Simulation summary

Calculations on LaPt2Si (R-3m) with SevenNet-0 (machine-learned potential) yield an atomic volume of 21 Å³ per atom.
Calculations on hexagonal PtCoSi (#194) with PBEsol yield an atomic volume of 12 Å³ per atom.
With vdW-DF-cx, we obtain for rhombohedral ZrTa₂Nb₂N₅ (#166) an atomic volume of 11 Å³ per atom.
Calculations on zinc-blende AlP (#216) (ε_biax = +2.4% in the (110) plane) with PBE yield an atomic volume of 22 Å³ per atom.
With rigid-ion Morse (force field), we obtain for rhombohedral CoZnO₂ (#166) (initial space group R3̄m) (remark: not the ground state) an atomic volume of 9 Å³ per atom.
Calculations on tetragonal AlAsO₄ (#82) with PBEsol yield an atomic volume of 16 Å³ per atom. Experimentally, AlAsO4 (P3121) has a volume of 13.66 Å³/atom (diffraction).
Calculations on monoclinic ZrS₂ (#14) with LDA yield an atomic volume of 19 Å³ per atom.
Calculations on antifluorite Mg₂Pb (P = 4 GPa) with EAM (force field) yield an atomic volume of 28 Å³ per atom. In the lab, Mg2Pb (Fm-3m) at ambient pressure shows a volume of 26.62 Å³/atom (diffraction).
With r²SCAN+rVV10, we obtain for tetragonal TiNbC₂ (#123) an atomic volume of 11 Å³ per atom.
With MACE-MPA-0+D3(BJ) (machine-learned potential), we obtain for alpha-CsPbI₃ (#221) an atomic volume of 50 Å³ per atom. Experiment gives CsPbI3 (Pnma) a volume of 47.46 Å³/atom (295 K, diffraction).
Calculations on monoclinic SnZnS₂ (#6) ([100] axis strained uniaxially by +1%) with r²SCAN+rVV10 yield an atomic volume of 26 Å³ per atom.
Calculations on orthorhombic RbTiOSe (#25) with PBE yield an atomic volume of 26 Å³ per atom.
Calculations on MgTe (Fm-3m) with r2SCAN yield an atomic volume of 26 Å³ per atom. Experiment gives MgTe (P63mc) a volume of 33.00 Å³/atom (diffraction).
With PBEsol, we obtain for rhombohedral Fe₂O₃ (#167) (ε_biax = +3% in the (0001) plane) an atomic volume of 9 Å³ per atom. In the lab, unstrained Fe2O3 (C2/c) shows a volume of 10.07 Å³/atom (293 K, diffraction).
With PET-MAD-S 1.6+D3(BJ) (machine-learned potential), we obtain for trigonal Sn₃TiS₄Se₄ (#156) an atomic volume of 23 Å³ per atom.
With r2SCAN, we obtain for rhombohedral BaSrO₂ (#166) an atomic volume of 19 Å³ per atom.
Calculations on Ni2Cu3 (C2/m) (-2% uniaxial strain along [100]) with EAM (force field) yield an atomic volume of 11 Å³ per atom.
Calculations on cubic double perovskite BaBiO₃ with MACE-MPA-0 (machine-learned potential) (remark: doubtful: this method may have relaxed the cell to another structure than the given one) yield an atomic volume of 17 Å³ per atom. Experimentally, it has a volume of 16.90 Å³/atom (diffraction).
With r²SCAN+D3(BJ), we obtain for cubic Al₄PN₃ (#215) an atomic volume of 12 Å³ per atom.
Calculations on cubic Cu₄NH (#215) with PBE+D3(BJ) yield an atomic volume of 11 Å³ per atom.
With MACE-MPA-0 (machine-learned potential), we obtain for orthorhombic HfTiSi₂ (#59) an atomic volume of 16 Å³ per atom.
With optB88-vdW, we obtain for monoclinic SbGa₃P₃As (#8) an atomic volume of 23 Å³ per atom.
With WC, we obtain for dhcp Al an atomic volume of 16 Å³ per atom. Experiment gives Al (Fm-3m) a volume of 16.41 Å³/atom (diffraction).
Calculations on monoclinic In₃PAsSb (#8) with optB88-vdW yield an atomic volume of 31 Å³ per atom.